First-principles data

With r²SCAN, we obtain for KHgC3N3S3 in P21/m a cell length a of 11.04 angstrom, a b of 4.072 angstrom, a lattice constant c of 11.39 angstrom and a conventional unit cell angle β of 115.6 degrees. As measured, it has a = 11.273, b = 4.077, c = 10.976 Å (single crystal, 293 K, single-crystal X-ray diffraction, on the paper's own axes).
With r²SCAN, we obtain for monoclinic Sc4Ni3Sn in No. 12 (remark: doubtful: the k-mesh, or the interpolation on it, may be too coarse) a cell length a of 7.982 angstrom, a b of 4.601 angstrom and a lattice constant c of 7.981 angstrom.
With rev-vdW-DF2, we obtain for a (110) film of CaNbRh2 (about 9 Å thick (on the ordered crystal's own axes)) a computed bandgap of 0.0 eV.
With HSE06, we obtain for a Sn_Ga center (next to 8 Ga and 4 La) in tetragonal LaScGa6 in No. 123 (substituted fraction x = 1/24) a density of states within about 0.4 eV of the Fermi energy of 0.355 states/eV per atom.
Calculations on a V_In (q = 0) center (site 2 of 4) in monoclinic In4Ga3P6As in No. 8 (calculated in a cell of 42 atoms) with PBEsol yield an average outward movement of the atoms coordinating the defect site of -0.474 angstrom and a max. displacement of host atoms of 0.586 angstrom.
Calculations on a sheet of NbWTe4 with r2SCAN+rVV10 yield an electron work function of 5.1 eV.
With OFR2, we obtain for the rhombohedral Zr2GaC(11-20) surface in No. 166 (9.9-Å-thick slab) an electron work function of 3.2 eV.
Calculations on the monoclinic Sc5TiAs6(010) surface in No. 12 (11.4-Å-thick slab) with r²SCAN yield an avg. NN distance rNN of 2.642 angstrom, a film thickness measured between the outermost atomic centers of 9.745 angstrom and a closest atom–atom distance of 2.578 angstrom.
With HSE06, we obtain for the hexagonal NbAuAl(11-20) surface in No. 194 (8.8-Å-thick slab) an electron work function of 4.7 eV.
Calculations on the (100) surface of SnAs in I4mm (9.9 Å film) with LDA+SOC yield a density of states within about 0.2 eV of the Fermi energy of 0.589 states/eV per atom.
With r2SCAN+rVV10, we obtain for the (001) surface of InNiO3 in Pnma (10.2 Å film) a total magnetic moment per atom of 0.2 Bohr magnetons per atom.
With LDA, we obtain for monoclinic Al7As4Sb3 in No. 8 a computed maximum gap around the Fermi energy of 0.876 eV and a computed HOMO-LUMO energy gap ΔEHL of 0.876 eV. As measured, Al7As4Sb3 (alloy, F-43m) has a band gap of 1.64 eV (film, photocurrent spectrum).
Calculations on the MnCu2Al Heusler alloy(110) surface (8.3-Å-thick slab) with HSE06 yield an electron work function of 4.5 eV.
Calculations on hexagonal Y2SnC in No. 194 with PBEsol yield a density of states within about 0.2 eV of the Fermi energy of 0.399 states/eV per atom.
With PBEsol, we obtain for the tetragonal Sr8Ag(100) surface in No. 139 (13.7-Å-thick slab) an electron work function of 2.6 eV.
With r2SCAN+SOC, we obtain for orthorhombic Ta2WGe6 in No. 21 (remark: doubtful: it includes the strain energy of another functional's geometry) an E_form of 0.0 eV atom⁻¹.
Calculations on rhombohedral Zn7S6Te in No. 160 with r2SCAN+D3(BJ) yield a computed maximum gap around the Fermi energy of 0.670 eV and a computed HOMO-LUMO energy gap ΔEHL of 0.670 eV.
Calculations on the orthorhombic PtNiCu3(110) surface in No. 44 (4.2-Å-thick slab) with r²SCAN yield an electron work function of 5.2 eV.
With LDA, we obtain for the NiAs-type NbS(10-10) surface (16.9-Å-thick slab) (remark: doubtful: it includes the strain energy of another functional's geometry) an E_surf of 1.2 J/m².
Calculations on As substituting for Zn in ZnWO4 in P2/c (1 in 4) with PBEsol yield a substitution energy of 2.7 eV.
With PBEsol, we obtain for a Ru_Ir center in monoclinic CaIrO4 in No. 14 (substituted fraction x = 1/4) (remark: doubtful: the cells may be in different spin or electronic states, so their differences needn't come from the stated change) a spin polarization near EF of 4.43 %, a net spin magnetic moment per cell of 1.886 μB and a max. atomic spin moment ms of 0.321 μB.
Calculations on the hexagonal Sc3Zn4Si2(10-10) surface in No. 189 (16.7-Å-thick slab) with HSE06 yield a density of states within about 0.2 eV of the Fermi energy of 0.271 states/eV per atom.
With rVV10, we obtain for SnWMoS6 in Cm a Hill shear modulus of 22.34 GPa, a polycrystalline Young's modulus (Hill) of 56.71 GPa and a Poisson's ratio from the Hill-averaged bulk and shear moduli of 0.269.
Calculations on the (10-11) surface of La2PtAl6Si4 in R-3m (7.2 Å film) with r²SCAN yield an electron work function of 3.6 eV.
With HSE06+D3, we obtain for rhombohedral InS in No. 166 a computed bandgap of 1.7 eV. When InS (Pnnm) is measured, the band gap is 1.9 eV (single crystal, 300 K, optical measurements).
With r2SCAN+D3(BJ)-ATM, we obtain for Cu substituting for Au in Ta2AuAl in Immm (1 in 9) a substitution energy of 0.7 eV.
With LDA, we obtain for a freestanding sheet of trigonal PbZnSeTe in No. 156 (1-layer) an ionization potential (IP) of 5.9 eV.
With EV93, we obtain for the hexagonal SrCu2Sn(10-10) surface in No. 194 (7.6-Å-thick slab) (remark: doubtful) a density of states within about 0.2 eV of the Fermi energy of 0.584 states/eV per atom.
With r2SCAN+rVV10, we obtain for Ga substituting for Al in Sr3Al2As4 in C2/c (1 in 8) a computed maximum gap around the Fermi energy of 1.502 eV and a computed HOMO-LUMO energy gap ΔEHL of 1.502 eV.
With LDA, we obtain for a freestanding sheet of MgSn3O4 a computed bandgap of 0.8 eV.
Calculations on the (100) surface of Mn2CoAl2B2 in Cmmm (7.1 Å film) with HSE12s yield a density of states within about 0.2 eV of the Fermi energy of 0.249 states/eV per atom, a spin polarization near EF of 1.93 % and a max. atomic spin moment ms of 3.911 μB.
With r2SCAN+D3(BJ), we obtain for the orthorhombic BaMg2O3(100) surface in No. 71 (5.3-Å-thick slab) (remark: doubtful: it includes the strain energy of another functional's geometry) an E_surf of 1.6 J/m².